According to hybrid DFT (HSE06), ZrBaN$_2$O$_8$ (P-3m1, no. 164) has a volume per atom of 13.5 A^3/atom. According to DFT (PBEsol), Al$_2$RuTi (P4/mmm, no. 123) has a volume per atom of 14.6 A^3/atom. At the DFT (r2SCAN) level, NaCdP (F-43m) shows a volume per atom of 21.5 A^3/atom. According to DFT (r2SCAN), In$_2$B$_2$AsBi$_3$ (C2, no. 5) has a volume per atom of 26.0 A^3/atom. At the DFT (PBEsol) level, Al$_2$SSe$_2$ (Cc, no. 9) ((010)-plane biaxial strain: -1%) shows a volume per atom of 23.3 A^3/atom. At the r2SCAN+SOC level, Zn$_4$CdTe$_5$ (R3m, no. 160) shows a volume per atom of 29.9 A^3/atom. At the DFT (r2SCAN) level, In$_2$CdSiN$_4$ (I-42m, no. 121) (at a pressure of 10 GPa) shows a volume per atom of 12.9 A^3/atom. At the hybrid DFT (HSE06) level, Ag$_2$PbSiSTe$_3$ (Cm, no. 8) shows a volume per atom of 30.0 A^3/atom. According to DFT (r2SCAN), GaKCsCl$_5$ (Imm2, no. 44) has a volume per atom of 32.4 A^3/atom. According to r2SCAN+D3(BJ), SnHfSSe$_3$ (P3m1, no. 156) has a volume per atom of 24.8 A^3/atom. According to PET-OMAD-S (machine-learned potential), orthorhombic iron disulfide has a volume per atom of 13.0 A^3/atom. In experiments on it, the volume is 13.61 Å³/atom (diffraction). At the GFN1-xTB (tight binding) level, In5P3As2 (Imm2) shows a volume per atom of 27.1 A^3/atom. At the DFT (r2SCAN) level, CdIn2S4 (I-42m) shows a volume per atom of 26.0 A^3/atom. When CdIn2S4 (Fd-3m) is measured, the volume is 22.48 Å³/atom (diffraction). According to MACE-MPA-0 (machine-learned potential), ZrCu$_4$S$_4$ (I-42m, no. 121) ((110)-plane biaxial strain: +1.6%) has a volume per atom of 19.1 A^3/atom. According to DFT (r2SCAN), AuSr$_2$As (R3m, no. 160) has a volume per atom of 33.2 A^3/atom. At the SevenNet-l3i5 (machine-learned potential) level, LaCoNiGa5 (Imm2) shows a volume per atom of 17.1 A^3/atom.